First-principles data

AlHf₆SiC₄ [P-6m2, hexagonal]; PBEsol; density 11.12 g cm⁻³; average nearest-neighbor distance ⟨d_NN⟩ 2.354 angstrom; a-axis length 3.266 angstrom; lattice parameter c 18.99 angstrom; first-shell ⟨d⟩ at the Hf site 2.277 angstrom
molybdenum(IV) selenide (MoSe₂), sheet, -1% in-plane biaxial strain; HSE06@PBE; E_vac − E_CBM 3.35 eV
titanium disulphide (TiS₂) [P-3m1, trigonal], (0001) in-plane biaxial strain of +0.5%; LDA; atomic volume 17.5 Å^3/atom; vs experiment: unstrained TiS2 (P-3m1): volume 18.96 Å³/atom (diffraction)
SnAuMgLi [F-43m, cubic]; PBEsol; atomic volume 18.0 Å^3/atom; vs experiment: volume 16.89 Å³/atom (diffraction)